Q: What does revTPSS give for CuSe (space group Fm-3m, no. 225)?
A: The D(E) averaged from about 0.2 eV below to about 0.2 eV above EF is 0.502 states/eV per atom, the Fermi velocity averaged over the Fermi surface is 8.422 10⁵ m/s and the total energy with respect to the P63/mmc structure is -37.32 meV per atom.

Q: What does PBEsol+D3(BJ) give for Bi4SSe3I4 (space group Pm, no. 6)?
A: The conduction-band effective mass is 0.30 m_e.

Q: What does DFT-r2SCAN give for W (space group I4/mmm, no. 139)?
A: The cell volume per atom is 16.1 Å3/atom.
When W (Im-3m) is measured, the volume is 15.85 Å³/atom (diffraction).

Q: What does SevenNet-0 (machine-learned potential) give for Hf2Ti3TaN6 (space group Cm, no. 8)?
A: The cell volume per atom is 10.6 Å3/atom.

Task: estimate the DFT-PBE result for CaMgAsBr (space group Pmm2) (at 1 GPa).
Answer: conduction-band effective mass 0.20 m_e

Task: estimate the rSCAN result for WCrO6 (space group P4cc, no. 103) (remark: doubtful: it includes the strain energy of another functional's geometry).
Answer: heat of formation -1.84 eV atom⁻¹

Task: estimate the RPBE+D3 result for ε-InSe (space group P-6m2, no. 187) ((0001) biaxial strain, ε = -0.8%).
Answer: calculated minimum direct band gap 0.450 eV
As measured, unstrained InSe (P-6m2) has a band gap of 1.31 eV (4 K, near-band-edge photoluminescence peak).

Task: estimate the DFT-PBE result for WSn2S6 (space group P-3m1, no. 164) (remark: doubtful: it includes the strain energy of another functional's geometry).
Answer: heat of formation -0.31 eV atom⁻¹